Computed values

TaHfC₂ (Pmmn)
functional: PET-OMAD-S (machine-learned potential)
volume per atom: 11.5 Å3/atom

RuTiO₃ (R3̄)
functional: GGA-PBEsol
volume per atom: 10.2 Å3/atom

As₂GaN₃ (P3m1)
functional: GGA-PBEsol
volume per atom: 15.7 Å3/atom

Cu₂GeS₂Se (Imm2), -1% (001) biaxial strain
functional: r2SCAN+D3(BJ)-ATM
volume per atom: 18.9 Å3/atom

Sr₂OIBr (Ima2), +0.75% (100) biaxial strain
functional: r2SCAN+SOC
volume per atom: 30.6 Å3/atom

PbCu₂Mg₃ (P4/mmm)
functional: HSE06
volume per atom: 19.2 Å3/atom

AuIrTi₄ (P4/mmm)
functional: LDA
volume per atom: 15.3 Å3/atom

Mg4CuGa (I422), +1.5% biaxial strain in the (100) plane
functional: LDA
volume per atom: 18.2 Å3/atom

GaPd₂Zr (P6₃/mmc)
functional: LDA
volume per atom: 16.3 Å3/atom

V₅NbHf₂S₁₂ (P1), +1.2% (001) biaxial strain
functional: MACE-MPA-0 (machine-learned potential)
volume per atom: 20.0 Å3/atom

In₂AgLiSe₄ (I4̄)
functional: GGA-PBEsol
volume per atom: 26.5 Å3/atom

ordered Ga₀.₂₅Al₀.₇₅As₀.₇₅Sb₀.₂₅ (Pmm2)
functional: PET-MAD-S 1.6 (machine-learned potential)
volume per atom: 24.5 Å3/atom

Li3Sc3Ag3Al2Ga (Imm2), +1% biaxial strain in the (001) plane
functional: PET-MAD-S 1.6 (machine-learned potential)
volume per atom: 17.1 Å3/atom

ordered ZnS₀.₅Te₀.₅ (P4̄m2), uniaxial [001] strain of -1.6%
functional: r²SCAN
volume per atom: 23.7 Å3/atom

YLa₂Al (I4̄m2)
functional: r2SCAN+SOC
volume per atom: 29.7 Å3/atom

RbScC2S4O2 (P-1)
functional: r²SCAN
volume per atom: 20.3 Å3/atom

LuFrSe₂ (R3̄m)
functional: r2SCAN+D3(BJ)-ATM
volume per atom: 31.6 Å3/atom

Na2SnZrSe2S2 (P2/m)
functional: r²SCAN
volume per atom: 23.5 Å3/atom

AlIn₅P₆ (R3)
functional: r²SCAN
volume per atom: 24.8 Å3/atom

LaScO3 (R-3)
functional: optPBE-vdW
volume per atom: 14.7 Å3/atom
measured: LaScO3 (Pnma): volume 13.31 Å³/atom (diffraction)

GaAl₂Zn₆V₃ (C2/m), at 4 GPa
functional: r2SCAN+D3(BJ)
volume per atom: 13.1 Å3/atom

L12 Ni₃Cr, uniaxial [001] strain of -1%
functional: AM05
volume per atom: 10.6 Å3/atom

PoCl (C2/m), +1.5% (001) biaxial strain
functional: rVV10
volume per atom: 31.6 Å3/atom

Lu₃S₂ (R3̄m)
functional: HSE06
volume per atom: 22.4 Å3/atom